Calculated properties

Q: What does r2SCAN+rVV10 give for triclinic C8H7CoN3O2S2 (space group P-1)?
A: The volume per atom is 11.7 A^3/atom.
As measured, it has a volume of 12.50 Å³/atom (298 K, diffraction).